First-principles data

formula & symmetry & functional & volume [Å³ per atom] & expt. \\
\hline
2H-MoTe2 & P63/mmc & r2SCAN+rVV10 & 25.8 & volume 24.96 Å³/atom (diffraction) \\